Calculated properties

Within PBEsol, CdZnSSe (No. 156) (at 6 GPa) is found to have a cell length a of 3.881 Å, a cell length c of 6.596 Å, a mass density of 5.575 g cm⁻³, a mean NN distance of 2.366 Å, a minimum first-shell coordination distance d_min of Cd of 2.435 Å and a longest Cd–neighbour distance in the first coordination sphere of 2.522 Å.
CrFeAlSb (No. 4) (+2% uniaxial strain along [001]) was studied in PBE, where its cell length a equals 4.883 Å, its unit cell dimension b equals 5.034 Å, its cell length c equals 5.044 Å, its mass density equals 6.871 g cm⁻³, its mean NN distance equals 2.545 Å and its minimum first-shell coordination distance d_min of Cr equals 2.607 Å.
CaMgCo2Al8 (Cmmm) was studied in PBE, where its cell length a equals 7.944 Å, its unit cell dimension b equals 14.20 Å, its cell length c equals 3.794 Å, its mass density equals 3.089 g cm⁻³ and its mean NN distance equals 2.524 Å.
V4CP2 (No. 189) was studied in PBE, where its cell length a equals 9.562 Å, its cell length c equals 3.166 Å, its mass density equals 5.519 g cm⁻³ and its mean NN distance equals 2.137 Å. In experiments on it, a = 9.567, c = 3.166 Å (X-ray diffraction).
CuGaSe2 (P4/mmm) (-3% uniaxial strain along [001]) was studied in PBEsol, where its cell length a equals 3.728 Å, its cell length c equals 5.010 Å, its mass density equals 6.945 g cm⁻³, its mean NN distance equals 2.505 Å, its minimum first-shell coordination distance d_min of Cu equals 2.505 Å and its longest Cu–neighbour distance in the first coordination sphere equals 2.636 Å. In the lab, unstrained CuGaSe2 (chalcopyrite, I-42d) shows a density of 5.56 g/cm³.
lutetium orthoniobate (No. 115) (at 4 GPa) was studied in r2SCAN, where its cell length a equals 3.533 Å, its cell length c equals 5.282 Å, its mass density equals 8.360 g cm⁻³, its mean NN distance equals 2.068 Å, its minimum first-shell coordination distance d_min of Nb equals 2.003 Å and its longest Nb–neighbour distance in the first coordination sphere equals 2.003 Å.
WMo3N4 (No. 10) was studied in r2SCAN, where its cell length a equals 4.925 Å, its unit cell dimension b equals 2.847 Å, its cell length c equals 5.696 Å, its mass density equals 10.97 g cm⁻³, its mean NN distance equals 2.166 Å and its lattice parameter β (conventional cell) equals 90.02 deg.
Within PBE+U, GdPd9Tl2 (No. 166) is found to have a cell length a of 5.386 Å and a cell length c of 26.58 Å.